Compound	Symmetry	System	Method	Remark	Result	lab value
IrTiO4	Cmmm	-	PW91	-	volume 10.8 Å³/atom	-
cubic zirconia	-	-	SevenNet-0 (machine-learned potential)	-	volume 11.4 Å³/atom	volume = 10.99 Å³/atom (diffraction)
Ti2ZrHfO8	C2/m	(100) biaxial strain, ε = -0.5%	r²SCAN	-	lattice constant a 9.491 Å; lattice constant b 6.192 Å; lattice constant c 4.694 Å; density 5.941 g/cm³; mean distance to the nearest neighbour 1.988 Å; shortest distance from Hf to its first shell of neighbours 2.050 Å	-
gallium telluride	-	isolated sheet	LDA	-	electron effective mass 0.29 m_e	-
alpha-SnCN2H5I3	Amm2	uniaxial [010] strain of +1.5%	HSE06@PBE	-	computed band gap 1.21 eV	-
HfNbSe4	P2/m	at 1 GPa	PBE+D3(BJ)	-	volume 21.7 Å³/atom	-
TiWO4	Cmmm	(010) biaxial strain, ε = -2%	PBE	doubtful	energy relative to the unstrained cell 17.80 meV/atom	-
ZrSnS4	Imma	-	PBE	-	hole mass (harmonic mean over directions) 0.725 m_e	-
GeBi3InTe7	P3m1	-	PBEsol	-	computed band gap 0.19 eV	-
Al3GaN4	Pm	ordered Pm structure with 33% unlike-atom pairs	PBEsol	-	lattice constant a 5.419 Å; lattice constant b 3.130 Å; lattice constant c 10.08 Å; density 4.014 g/cm³; mean distance to the nearest neighbour 1.897 Å; β of the conventional cell 90.00 °	-
ZrPCl	P3m1	(0001) biaxial strain, ε = -0.8%	HSE06@PBE	-	computed band gap 2.46 eV	-
SnSi3C2Ge2	Pmm2	+2.4% biaxial strain in the (001) plane	GFN1-xTB (tight binding)	-	volume 17.3 Å³/atom	-
CrCoNaO4	Pmmn	-	PBE+U	-	volume 11.5 Å³/atom	-
BeGeAs2	R3m	-	LDA	doubtful; without LO-TO splitting	highest zone-center phonon 557 cm-1	-
Ni2GeSi	Pmc2_1	(100) biaxial strain, ε = -1%	PBE	-	density of states within about 0.2 eV of the Fermi level 0.288 states/eV per atom; energy relative to the unstrained cell 1.104 meV/atom; mean in-plane stress, positive in tension -1.607 GPa	-
Ge2Si	Imm2	-	PBE	-	bulk modulus 69 GPa	-
NiFeMn6	Pm-3	-	PBE	doubtful	bulk modulus 274 GPa	-
R8 Si	R-3	-	MACE-MPA-0 (machine-learned potential)	doubtful: this method may have relaxed the cell to another structure than the given one	transverse speed of sound in a polycrystal 4.439 km/s; elastic Debye temperature 552.7 K	Si (Fd-3m): transverse speed of sound = 5.34 km/s, Debye temperature = 630 K
SnSSe	P3m1	-	PBE+D3(BJ)	-	computed band gap 0.60 eV	SnSSe (alloy, P-3m1): band gap = 1.59 eV (nanostructure, diffuse reflectance)
half-Heusler TiPtGe	F-43m	+2.4% uniaxial strain along [001], other dimensions held	PBE	-	lowest optical phonon at the zone centre (negative if imaginary) 177.9 cm⁻¹	-
Zn2CdSeTe2	P3m1	-	PBE	-	volume 29.4 Å³/atom	-
fluorite-type magnesium fluoride	-	-	HSE06	-	computed band gap 8.26 eV	MgF2 (P42/mnm): band gap = 12.4 eV (reflectance)
Sn2Ge5Pb	P3m1	-	MS2	-	formation energy 0.17 eV/atom	-
cubic perovskite cesium calcium fluoride	-	-	LDA (VWN)	-	computed band gap 6.94 eV	-
zincblende boron phosphide	F-43m	-	PBE+D3(BJ)	-	lattice constant a 4.505 Å; density 3.035 g/cm³; mean distance to the nearest neighbour 1.951 Å; shortest distance from B to another atom 1.951 Å	a = 4.52 Å (zincblende), density = 2.97 g/cm³ (cubic, theoretical density)
Pt3Ge	C2/m	under an applied pressure of 6 GPa	r²SCAN	doubtful	density of states within about 0.2 eV of the Fermi level 0.209 states/eV per atom	-
γ-bismuth stannate	-	-	HSE06@PBE	-	computed smallest direct gap 4.127 eV	-
Os2RbO6	Fd-3m	-	PBE	-	density of states within about 0.4 eV of the Fermi level 0.604 states/eV per atom	-
silver iodate	P6_3	-	PBEsol	-	electron effective mass 0.91 m_e	-
TbCo3As	P4/nmm	-	PBE	-	lattice constant a 5.544 Å; lattice constant c 4.945 Å	-
In4La3Li	I4mm	-	PBE	-	volume 29.7 Å³/atom	-
Ni3Co	Cmmm	(001) biaxial strain, ε = +2%	MEAM (force field)	-	energy relative to the unstrained cell 9.926 meV/atom; mean in-plane stress, positive in tension 7.066 GPa	-